Benchmark for orthorhombic LaInO3 (Pnma)

Thermal expansion at 300 K: expt.: 8.4 10⁻⁶/K (polycrystal, 300 to 1100 K, quartz dilatometer) | calculated: r2SCAN 7.8 10⁻⁶/K; r²SCAN, quasi-harmonic to first order 7.8 10⁻⁶/K
Volume: expt.: 13.97 Å³/atom (295 K, diffraction) | calculated: r2SCAN 14.08 Å³/atom; HSE06 13.99 Å³/atom; PBEsol 13.92 Å³/atom; AM05 13.95 Å³/atom; r²SCAN+rVV10 13.94 Å³/atom; rev-vdW-DF2 14.17 Å³/atom; SevenNet-0 (machine-learned potential) 14.49 Å³/atom; BLYP 14.99 Å³/atom; r²SCAN+D4 13.98 Å³/atom; LDA 13.53 Å³/atom; PBE 14.47 Å³/atom; PBE0 13.99 Å³/atom; MS2 13.99 Å³/atom; RPBE 14.86 Å³/atom
Melting point: expt.: 2150 K (roughly); 2153 K (two-colour pyrometer on the melt surface) | calculated: PET-MAD corrected by r²SCAN, by thermodynamic integration 1867 K
Static dielectric constant: expt.: 23.7 (orthorhombic perovskite, single crystal); 39 (perovskite) | calculated: r2SCAN 24.6; PBEsol 26.31; r²SCANh 23.6